Computed values

[DFT (r2SCAN)] TaNb3Ni8 (P3m1), -0.5% biaxial strain in the (10-10) plane: lattice constant c = 7.705 Å, density = 10.21 g/cm³, mean distance to the nearest neighbour = 2.475 Å, shortest distance from Ta to its first shell of neighbours = 2.726 Å, longest distance from Ta to its first shell of neighbours = 2.989 Å, strain normal to the (10-10) plane = 0.443 %
[DFT (PBEsol)] wurtzite CdS (P63mc), +2% biaxial strain in the (10-10) plane: lattice constant c = 6.855 Å, density = 4.753 g/cm³, mean distance to the nearest neighbour = 2.533 Å, shortest distance from Cd to its first shell of neighbours = 2.533 Å, longest distance from Cd to its first shell of neighbours = 2.550 Å, strain normal to the (10-10) plane = -2.247 %; vs experiment: unstrained CdS (greenockite, hexagonal, P63mc): density 4.82 g/cm³; unstrained CdS (wurtzite, P63mc): a = 4.16, c = 6.756 Å
[hybrid DFT (HSE06)] rhombohedral Ge1 Pb4 S2 Se3 (R3̄m, rhombohedral), biaxially strained by -0.5% in the (112̄0) plane: lattice constant c = 51.72 Å, density = 7.512 g/cm³, mean distance to the nearest neighbour = 2.941 Å, shortest distance from S to its first shell of neighbours = 2.965 Å, longest distance from S to its first shell of neighbours = 2.983 Å, strain normal to the (11-20) plane = 0.352 %
[DFT (PBEsol)] tetragonal Co3 Fe2 Mn5 (P4/mmm, tetragonal), biaxially strained by -1% in the (100) plane: lattice constant c = 13.86 Å, density = 8.640 g/cm³, mean distance to the nearest neighbour = 2.408 Å, shortest distance from Fe to its first shell of neighbours = 2.399 Å, longest distance from Fe to its first shell of neighbours = 2.404 Å, strain normal to the (100) plane = 1.253 %
[DFT (r2SCAN)] tetragonal Co5 Mn4 (I4/mmm, tetragonal), uniaxially strained by +2.4% along [100]: lattice constant c = 2.853 Å, density = 7.747 g/cm³, mean distance to the nearest neighbour = 2.439 Å, shortest distance from Co to its first shell of neighbours = 2.429 Å, longest distance from Co to its first shell of neighbours = 2.576 Å, mean transverse strain = -0.796 %
[DFT (r2SCAN)] monoclinic Au2 Ga2 Pd3 (C2/m, monoclinic), uniaxially strained by -3% along [001]: lattice constant c = 7.139 Å
[DFT (r2SCAN)] hcp Lu, uniaxially strained by +0.75% along [112̄0]: lattice constant c = 5.445 Å, density = 9.980 g/cm³, mean distance to the nearest neighbour = 3.395 Å, shortest distance from Lu to its first shell of neighbours = 3.395 Å, longest distance from Lu to its first shell of neighbours = 3.531 Å, mean transverse strain = -0.170 %; vs experiment: unstrained Lu (hcp, P63/mmc): a = 3.503, c = 5.551 Å; unstrained Lu (α, hcp, P63/mmc): density 9.84 g/cm³ (293 K)
[DFT (r2SCAN)] YbPd3B2 (P6/mmm): lattice constant c = 3.230 Å, density = 10.46 g/cm³, mean distance to the nearest neighbour = 2.390 Å
[DFT (r2SCAN)] InAl11O17 (P63/mmc), +2% biaxial strain in the (10-10) plane: lattice constant c = 23.31 Å, density = 3.560 g/cm³, mean distance to the nearest neighbour = 1.841 Å, shortest distance from Al to its first shell of neighbours = 1.744 Å, longest distance from Al to its first shell of neighbours = 2.084 Å, strain normal to the (10-10) plane = -1.138 %; vs experiment: unstrained InAl11O17 (beta alumina, P63/mmc): a = 5.599, c = 22.9 Å (ideal formula; beta alumina normally has excess cation)
[DFT (r2SCAN)] tetragonal Co1 Ni1 P1 (P4/nmm, tetragonal), biaxially strained by +1.5% in the (100) plane: lattice constant c = 5.758 Å, density = 7.616 g/cm³, mean distance to the nearest neighbour = 2.157 Å, shortest distance from Ni to its first shell of neighbours = 2.245 Å, longest distance from Ni to its first shell of neighbours = 2.373 Å, strain normal to the (100) plane = -1.591 %
[DFT (r2SCAN)] orthorhombic Ba1 F10 Ga2 Sr1 (Imm2, orthorhombic): lattice constant c = 5.888 Å, mean distance from the Ga site to its 4 nearest neighbours = 1.888 Å
[DFT (r2SCAN)] AuMnZrS4 (Imma) (remark: doubtful: two programs disagree under PBEsol): lattice constant c = 10.20 Å, mean distance from the Au site to its 4 nearest neighbours = 2.471 Å
[DFT (r2SCAN)] tetragonal C1 In5 N4 (I4/m, tetragonal), biaxially strained by +0.75% in the (110) plane: lattice constant c = 4.721 Å, density = 8.188 g/cm³, mean distance to the nearest neighbour = 2.322 Å, shortest distance from C to its first shell of neighbours = 2.343 Å, longest distance from C to its first shell of neighbours = 2.364 Å, strain normal to the (110) plane = -0.599 %
[hybrid DFT (HSE06)] trigonal Ba2 Mn1 O3 (P3̄m1, trigonal): lattice constant c = 8.950 Å, density = 6.086 g/cm³, mean distance to the nearest neighbour = 2.538 Å, shortest distance from O to its first shell of neighbours = 2.398 Å, longest distance from O to its first shell of neighbours = 2.693 Å
[DFT (PBEsol)] La2MnZnAs2S2 (P-4m2), +1% biaxial strain in the (100) plane: lattice constant c = 9.029 Å, density = 5.718 g/cm³, mean distance to the nearest neighbour = 2.655 Å, shortest distance from La to its first shell of neighbours = 2.742 Å, longest distance from La to its first shell of neighbours = 2.746 Å, strain normal to the (100) plane = -0.969 %
[DFT (r2SCAN)] rhombohedral Ca5 Ni2 S12 Sr3 (R32, rhombohedral), biaxially strained by -1.6% in the (112̄0) plane: lattice constant c = 13.28 Å, density = 3.371 g/cm³, mean distance to the nearest neighbour = 2.537 Å, shortest distance from Ca to its first shell of neighbours = 2.724 Å, longest distance from Ca to its first shell of neighbours = 3.659 Å, strain normal to the (11-20) plane = 1.373 %
[DFT (PBEsol)] tetragonal Cu1 Dy1 O1 Se1 (P4/nmm, tetragonal), biaxially strained by -0.75% in the (100) plane: lattice constant c = 8.510 Å, density = 8.471 g/cm³, mean distance to the nearest neighbour = 2.346 Å, shortest distance from O to its first shell of neighbours = 2.225 Å, longest distance from O to its first shell of neighbours = 2.230 Å, strain normal to the (100) plane = 0.143 %; vs experiment: unstrained Cu1 Dy1 O1 Se1 (P4/nmm): a = 3.885, c = 8.701 Å (powder X-ray diffraction)
[hybrid DFT (HSE06)] rhombohedral Al3 Ga1 Mg2 O8 (R3m, rhombohedral), biaxially strained by -1.2% in the (101̄0) plane: lattice constant c = 13.98 Å, density = 4.130 g/cm³, mean distance to the nearest neighbour = 1.877 Å, shortest distance from Mg to its first shell of neighbours = 1.906 Å, longest distance from Mg to its first shell of neighbours = 2.031 Å, strain normal to the (10-10) plane = 0.823 %
[r²SCAN+rVV10] rhombohedral C₆H₁₈Cr₂N₁₂ (R3̄, rhombohedral), uniaxially strained by +0.8% along [11̄00]: lattice constant c = 10.75 Å, density = 1.577 g/cm³, mean distance to the nearest neighbour = 1.121 Å, shortest distance from C to its first shell of neighbours = 1.163 Å, longest distance from C to its first shell of neighbours = 1.164 Å, mean transverse strain = -0.242 %
[hybrid DFT (HSE06)] trigonal Cl6 Cs1 Hg1 Tl1 (P312, trigonal), uniaxially strained by +2% along [112̄0]: lattice constant c = 7.731 Å, density = 3.874 g/cm³, mean distance to the nearest neighbour = 2.707 Å, shortest distance from Hg to its first shell of neighbours = 2.642 Å, longest distance from Hg to its first shell of neighbours = 2.764 Å, mean transverse strain = -0.909 %
[DFT (r2SCAN)] Pd2Si (P-62m), -1% biaxial strain in the (10-10) plane: lattice constant c = 3.466 Å, density = 9.512 g/cm³, mean distance to the nearest neighbour = 2.455 Å, shortest distance from Si to its first shell of neighbours = 2.397 Å, longest distance from Si to its first shell of neighbours = 2.669 Å, strain normal to the (10-10) plane = 1.398 %; vs experiment: unstrained Pd2Si (Fe2P type, P-62m): a = 6.528, c = 3.437 Å; unstrained Pd2Si (P-62m): density 9.59 g/cm³
[hybrid DFT (HSE06)] MgCd4O5 (I4/m), -2% uniaxial strain along [100]: lattice constant c = 4.668 Å, density = 7.423 g/cm³, mean distance to the nearest neighbour = 2.210 Å, shortest distance from Mg to its first shell of neighbours = 2.127 Å, longest distance from Mg to its first shell of neighbours = 2.334 Å, mean transverse strain = 0.702 %
[DFT (PBEsol)] tetragonal Co5 Fe1 Ga2 (I4/mmm, tetragonal), uniaxially strained by +2% along [100]: lattice constant c = 11.17 Å, density = 8.941 g/cm³, mean distance to the nearest neighbour = 2.428 Å, shortest distance from Co to its first shell of neighbours = 2.415 Å, longest distance from Co to its first shell of neighbours = 2.888 Å, mean transverse strain = -0.610 %
[DFT (r2SCAN)] rhombohedral Al4 Pt2 Ti1 (R3̄m, rhombohedral), biaxially strained by +1.5% in the (112̄0) plane: lattice constant c = 21.20 Å, density = 8.089 g/cm³, mean distance to the nearest neighbour = 2.557 Å, shortest distance from Ti to its first shell of neighbours = 2.724 Å, longest distance from Ti to its first shell of neighbours = 3.048 Å, strain normal to the (11-20) plane = -1.278 %
[DFT (r2SCAN)] tetragonal Ba2 Cu1 Fe1 O3 S1 (P4/nmm, tetragonal), biaxially strained by -1.2% in the (100) plane: lattice constant c = 16.31 Å, density = 6.012 g/cm³, mean distance to the nearest neighbour = 2.246 Å, shortest distance from O to its first shell of neighbours = 1.888 Å, longest distance from O to its first shell of neighbours = 2.050 Å, strain normal to the (100) plane = 1.056 %
[DFT (r2SCAN)] AgNi8In3 (R3m), +1.5% biaxial strain in the (10-10) plane: lattice constant c = 24.05 Å, density = 9.451 g/cm³, mean distance to the nearest neighbour = 2.521 Å, shortest distance from Ni to its first shell of neighbours = 2.384 Å, longest distance from Ni to its first shell of neighbours = 2.472 Å, strain normal to the (10-10) plane = -1.709 %
[DFT (r2SCAN)] tetragonal As1 B4 Mo10 P1 (I422, tetragonal), uniaxially strained by +1% along [100]: lattice constant c = 11.08 Å, density = 9.109 g/cm³, mean distance to the nearest neighbour = 2.288 Å, shortest distance from As to its first shell of neighbours = 2.594 Å, longest distance from As to its first shell of neighbours = 2.776 Å, mean transverse strain = -0.328 %
[DFT (r2SCAN)] hexagonal Ni1 Ru7 (P6̄m2, hexagonal), biaxially strained by -0.5% in the (101̄0) plane: lattice constant c = 4.213 Å, density = 12.09 g/cm³, mean distance to the nearest neighbour = 2.600 Å, shortest distance from Ru to its first shell of neighbours = 2.584 Å, longest distance from Ru to its first shell of neighbours = 2.784 Å, strain normal to the (10-10) plane = 0.385 %
[DFT (r2SCAN)] VO (R-3m), started as C2/m (remark: doubtful): lattice constant c = 8.621 Å
[DFT (r2SCAN)] rhombohedral C3 Si1 Ti8 (R3̄m, rhombohedral), biaxially strained by +1.2% in the (101̄0) plane: lattice constant c = 16.32 Å, density = 4.096 g/cm³, mean distance to the nearest neighbour = 2.136 Å, shortest distance from C to its first shell of neighbours = 2.098 Å, longest distance from C to its first shell of neighbours = 2.166 Å, strain normal to the (10-10) plane = -0.672 %
[hybrid DFT (HSE06)] Li4CuBr5 (R3m), +1% uniaxial strain along [11-20]: lattice constant c = 50.38 Å, density = 3.285 g/cm³, mean distance to the nearest neighbour = 2.517 Å, shortest distance from Cu to its first shell of neighbours = 2.488 Å, longest distance from Cu to its first shell of neighbours = 2.507 Å, mean transverse strain = -0.294 %
[hybrid DFT (HSE06)] rhombohedral Al1 O6 Sc1 Zn3 (R3m, rhombohedral), biaxially strained by -2.25% in the (112̄0) plane: lattice constant c = 40.30 Å, density = 4.981 g/cm³, mean distance to the nearest neighbour = 1.925 Å, shortest distance from O to its first shell of neighbours = 1.852 Å, longest distance from O to its first shell of neighbours = 2.135 Å, strain normal to the (11-20) plane = 2.316 %